DFT results

MnAl(011) surface in Pmma | r²SCAN | E_surf: 1.7 J/m²
CsGe6Nb24Te24 in P2/m | r2SCAN+rVV10 | shear modulus G: 17 GPa | E: 43 GPa
Lu5Ge3 in P63/mcm | r²SCAN | E_f: -0.9 eV per atom; vs measured: formation enthalpy -745 kJ/mol, or -0.965 eV per atom (give or take 0.023, at 298 K)
Ac2Al9 in I4/mmm | r²SCAN | rms Fermi velocity: 5.08 10⁵ m/s | plasma energy along the a direction: 4.17 eV | plasma frequency for light polarized along b: 4.17 eV | Drude plasma frequency for E ∥ c: 2.43 eV